Simulation summary

HSE06+D3 predicts that orthorhombic Sc3BO6 (space group Cmc21) has a theoretical band gap of 5.7 eV. When Li2RuO3 (monoclinic dimerized honeycomb (valence bond crystal), P21/m) is measured, the band gap is 0.11 eV (single crystal, 300 K, infrared reflectance with Tauc-Lorentz fit). r2SCAN predicts that Li2RuO3 (space group C2/m) has a theoretical band gap of 0.0 eV.